DFT results

DFT-r2SCAN gives cubic Al2 Ir1 (space group Fm-3m, #225) an electron-phonon coupling strength λ of 0.470 and a conduction-electron mean free path at 300 K of 11.69 nm. DFT-r2SCAN gives TaNb2C2 (space group Immm) (on the lattice of ZrNb2C2) an electron-phonon coupling strength λ of 0.676 and a conduction-electron mean free path at 300 K of 4.312 nm. DFT-r2SCAN predicts that orthorhombic Al3 Pd1 Ru2 (space group Cmmm, #65) has an electron-phonon coupling strength λ of 0.103 and a conduction-electron mean free path at 300 K of 38.09 nm. DFT-r2SCAN gives orthorhombic C4 Ru2 V1 W1 (space group Pmm2, #25) an electron-phonon coupling strength λ of 0.149 and a conduction-electron mean free path at 300 K of 17.39 nm. DFT-r2SCAN gives cubic Ga1 Ir1 Mg1 Ru1 (space group F-43m, #216) an electron-phonon coupling strength λ of 0.499 and a conduction-electron mean free path at 300 K of 5.425 nm. DFT-PBEsol gives IrGaAl2 (space group Cmcm) (on the lattice of CoGaAl2) an electron-phonon coupling strength λ of 0.507 and a conduction-electron mean free path at 300 K of 7.428 nm. DFT-PBEsol predicts that monoclinic Al2 Rh1 (space group C2/m, #12) has an electron-phonon coupling strength λ of 0.754 and a conduction-electron mean free path at 300 K of 5.066 nm. DFT-PBEsol predicts that orthorhombic Al5 Cu3 (space group Fmm2, #42) has an electron-phonon coupling strength λ of 0.359 and a conduction-electron mean free path at 300 K of 13.45 nm. DFT-PBEsol predicts that NbO (space group Pm-3m) has an electron-phonon coupling strength λ of 0.466 and a conduction-electron mean free path at 300 K of 9.147 nm. DFT-r2SCAN gives orthorhombic Ca2 Pd3 (space group Immm, #71) an electron-phonon coupling strength λ of 0.138 and a conduction-electron mean free path at 300 K of 22.35 nm. DFT-r2SCAN gives tetragonal Mo1 Ni3 Ru3 Ti1 (space group P4mm, #99) (remark: doubtful: the k-mesh, or the interpolation on it, may be too coarse) an electron-phonon coupling strength λ of 0.385. DFT-PBEsol predicts that 211 MAX phase vanadium aluminum carbide (-1.5% biaxial strain in the (10-10) plane, other dimensions held) has an electron-phonon coupling strength λ of 0.257 and a conduction-electron mean free path at 300 K of 8.789 nm. DFT-r2SCAN predicts that cubic Sn1 Ti6 Zn1 (space group Pm-3, #200) (on the lattice of Ti6ZnGa) has an electron-phonon coupling strength λ of 0.567 and a conduction-electron mean free path at 300 K of 2.243 nm. DFT-PBEsol gives hcp magnesium (space group P6_3/mmc, #194) (-1.2% uniaxial strain along [11-20]) an electron-phonon coupling strength λ of 0.239 and a conduction-electron mean free path at 300 K of 26.26 nm. When unstrained Mg (P63/mmc) is measured, the electron–phonon coupling constant is 0.35. DFT-PBEsol gives cubic Ag2 Mg1 Y1 (space group Fm-3m, #225) an electron-phonon coupling strength λ of 0.569 and a conduction-electron mean free path at 300 K of 4.658 nm. DFT-PBEsol predicts that orthorhombic Ba3 Y1 (space group Pmm2, #25) has an electron-phonon coupling strength λ of 0.529 and a conduction-electron mean free path at 300 K of 2.436 nm. DFT-r2SCAN gives orthorhombic Nb1 Si4 Ti1 (space group F222, #22) an electron-phonon coupling strength λ of 0.197 and a conduction-electron mean free path at 300 K of 20.29 nm. DFT-r2SCAN gives YRhC2 (space group Amm2) an electron-phonon coupling strength λ of 0.298 and a conduction-electron mean free path at 300 K of 7.521 nm. DFT-r2SCAN gives orthorhombic B1 Ni1 W1 (space group Cmcm, #63) (on the lattice of TaNiB) an electron-phonon coupling strength λ of 0.387 and a conduction-electron mean free path at 300 K of 6.057 nm. DFT-PBEsol gives orthorhombic Ag1 Au1 La2 (space group Amm2, #38) (remark: doubtful) an electron-phonon coupling strength λ of 0.431. DFT-r2SCAN gives MnP-type tungsten phosphide (space group Pnma, #62) (+2% uniaxial strain along [100], other dimensions held) an electron-phonon coupling strength λ of 0.512 and a conduction-electron mean free path at 300 K of 4.295 nm. As measured, unstrained WP (Pnma) has an electron–phonon coupling constant of 0.453 (single crystal, by McMillan's formula, McMillan formula). DFT-r2SCAN predicts that orthorhombic Au1 Ge1 La1 Zn2 (space group Imm2, #44) has an electron-phonon coupling strength λ of 0.437 and a conduction-electron mean free path at 300 K of 7.658 nm. DFT-PBEsol predicts that orthorhombic tricopper silicide (space group Cmmm, #65) has an electron-phonon coupling strength λ of 0.336 and a conduction-electron mean free path at 300 K of 13.19 nm. DFT-PBEsol predicts that tetragonal Al2 Ni3 Ta1 (space group P4/mmm, #123) (remark: doubtful) has an electron-phonon coupling strength λ of 0.488.